Simulation summary

Experimentally, bulk HfO2 (monoclinic, P21/c) has a smallest direct gap of 5.61 eV (powder, 300 K, diffuse reflectance). PBE0@PBE gives the (100) face of t-hafnium oxide (t_film = 10.7 Å) a calculated minimum vertical band gap of 6.338 eV. MACE-MPA-0 (machine-learned potential) predicts that InAlO3 in R32, rhombohedral has a formation enthalpy of -2.36 eV per atom. DFT-PBEsol gives ordered MgSn0.5Si0.25Ge0.25N2 in P1, triclinic a density of 4.540 g cm⁻³, an average nearest-neighbour interatomic distance of 1.905 Å, a lattice parameter a of 5.285 Å, a lattice parameter b of 5.657 Å, a lattice constant c of 6.697 Å and a mean interatomic distance between germanium and its 4 nearest neighbouring atoms of 1.867 Å. In the lab, Te (hexagonal, P3121) shows an electron affinity of 4.44 eV. DFT (LDA) predicts that the (0001) face of Te (tellurium) in P3_121, trigonal (t_film = 6.0 Å) has a CBM depth below vacuum of 5.19 eV. RPBE predicts that a slab model of the (110) surface of NiAl (nickel monoaluminide) (about 10 Å thick, with tin in place of the outermost aluminum) has a work function Φ of 3.78 eV. DFT-PBE gives the (10-10) face of MgPb in R-3m, rhombohedral (t_film = 9.3 Å) a surface energy γ of 0.46 J/m². DFT-PBEsol predicts that ordered CuI0.75Br0.25 in P-43m, cubic (remark: doubtful: differences from other cells or methods may come from unequal k-meshes, smearings or other settings) has a static dielectric constant of 8.4. DFT-PBEsol predicts that a neutral germanium vacancy (VGe) (site 3 of 7) in ordered Sn0.125Ge0.875 in P3m1, trigonal (periodic cell with 32 atoms) (remark: doubtful) has a total spin moment ms of the cell of 0.141 Bohr magnetons and a maximum atom-resolved spin moment of 0.010 Bohr magnetons. hybrid DFT (HSE06) predicts that the (11-20) surface of RbTlSnF6 in P3m1 (6.2 Å film) has a CBM depth below vacuum of 1.44 eV. LAK gives the (110) face of rock-salt aluminum nitride (t_film = 10.0 Å) (remark: doubtful: it includes the strain energy of another functional's geometry) a surface energy γ of 3.44 J/m². PBE+D4 predicts that neutral oxygen in an interstitial position (O_i) in Se (selenium) in P3_121, trigonal (vs. pure elements, 27 atoms/cell) (remark: doubtful: it includes the strain energy of another functional's geometry) has an E_f of 0.16 eV. DFT-PBEsol predicts that a slab model of the (11-20) surface of CdSiP2 (cadmium silicon phosphide) (film thickness ~8 Å, plane indexed on the ordered lattice, As replacing the outermost P atoms) has a VBM depth below vacuum of 5.04 eV. rev-vdW-DF2 gives a neutral tin-on-titanium antisite (SnTi) in TiSn2Se6 in P-3m1, trigonal (vs. pure elements, 36 atoms/cell) (remark: doubtful: it includes the strain energy of another functional's geometry) an E_f of 2.75 eV. DFT-PBE predicts that a neutral selenium vacancy (VSe) in clausthalite (lead selenide) (periodic cell with 32 atoms) has a mean radial displacement of the defect's first coordination shell (positive outward) of 0.024 Å and a largest host-atom relaxation distance of 0.024 Å. Experiment gives the (110) surface of ZnSe (F-43m) an ionisation energy of 6.82 eV ((110) face). DFT (LDA) gives the (110) surface of zinc-blende ZnSe in F-43m (12.0 Å film) a VBM depth below vacuum of 5.86 eV. DFT-PBEsol predicts that a gallium substitutional on germanium (GaGe) (site 2 of 4) in Ge3C in P-4m2, tetragonal (16.7% Ga doping) (remark: doubtful) has a ⟨dNN⟩ (dopant site, 4-fold coordination) of 2.100 Å and a relative change in volume per atom of 0.236 %. vdW-DF-cx predicts that ordered LiTa0.5Nb0.5O3 in R3, rhombohedral (remark: doubtful: it includes the strain energy of another functional's geometry) has a formation enthalpy of -2.72 eV per atom. hybrid DFT (HSE06) gives the (11-20) surface of CdZn4S3Te2 in R3m (8.3 Å film) a CBM depth below vacuum of 3.50 eV. DFT (LDA) predicts that a thallium substitutional on cadmium (TlCd) in Cu2CdSiSe4 in I-4, tetragonal (1 in every 4 substituted) has a calculated HOMO-LUMO gap of 0.000 eV. r²SCAN+D3(BJ)-ATM predicts that RbO3Br in R3m, rhombohedral has a volume per atom of 17.6 A^3/atom. revPBE predicts that FeB-type YNi in Pnma, orthorhombic has a density of states within about 0.2 eV of the Fermi energy of 0.750 states/eV per atom. SevenNet-0 (machine-learned potential) predicts that In5AlSb6 in Pm, monoclinic has a G_Hill of 12.57 GPa and a Young's modulus E in the Hill approximation of 34.04 GPa. In the lab, SrTiO3 (Pm-3m) shows a band gap of 3.2 eV (cubic perovskite). hybrid DFT (HSE06) predicts that cubic SrTiO3 in Pm-3m has a calculated band-gap energy of 3.25 eV. In the lab, bulk InSe (R3m) shows a band gap of 1.22 eV (modulated reflectance at room temperature). HSEsol predicts that the (010) face of InSe (indium monoselenide) in Pnnm, orthorhombic (t_film = 22.2 Å) has a calculated band-gap energy of 0.00 eV.